First-principles data

* BrHOSr [P6_3mc, No. 186], (11-20)-oriented surface, 8.3-Å-thick slab: r2SCAN+D3(BJ) calculated lowest direct bandgap 4.843 eV
* Br2Cl4PdTl2 [I4/mmm, No. 139], (100)-oriented surface, 6.9-Å-thick slab: vdW-DF-C09 calculated lowest direct bandgap 0.897 eV
* SnSeTe [C2/m], (110) surface, 3.8 Å film: GGA-PBEsol calculated lowest direct bandgap 1.230 eV
* ordered Sc0.5In0.5N [P3m1, No. 156], (11-20)-oriented surface, 7.1-Å-thick slab: r²SCAN calculated lowest direct bandgap 1.354 eV
* ordered AlP0.6As0.4 [Cm, No. 8]: HISS calculated lowest direct bandgap 2.776 eV, orientationally averaged effective hole mass (harmonic average) 0.321 m0
* ZnV2O6 [Amm2], (110) surface, 3.7 Å film: OFR2 calculated lowest direct bandgap 2.652 eV [measured: bulk ZnV2O6 (C2/m): smallest direct gap 2.6 eV (powder, diffuse reflectance)]
* ordered In0.2Ga0.8P0.8As0.2 [R3m, No. 160], (11-20)-oriented surface, 5.9-Å-thick slab: HSE calculated lowest direct bandgap 1.251 eV
* ScPb2BiO6 [P21/c], (010) surface, 5.8 Å film: r2SCAN+rVV10 calculated lowest direct bandgap 1.859 eV